{"formula": "calcium plumbate", "sg": "I4/mmm, #139", "case": "on the lattice of Ca2ZrO4", "xc": "GW (G0W0 from r2SCAN)", "calculated energy band gap [eV]": 3.06, "expt.": "unstrained Ca2PbO4 (orthorhombic, Pbam): band gap = 2.94 eV (powder)"}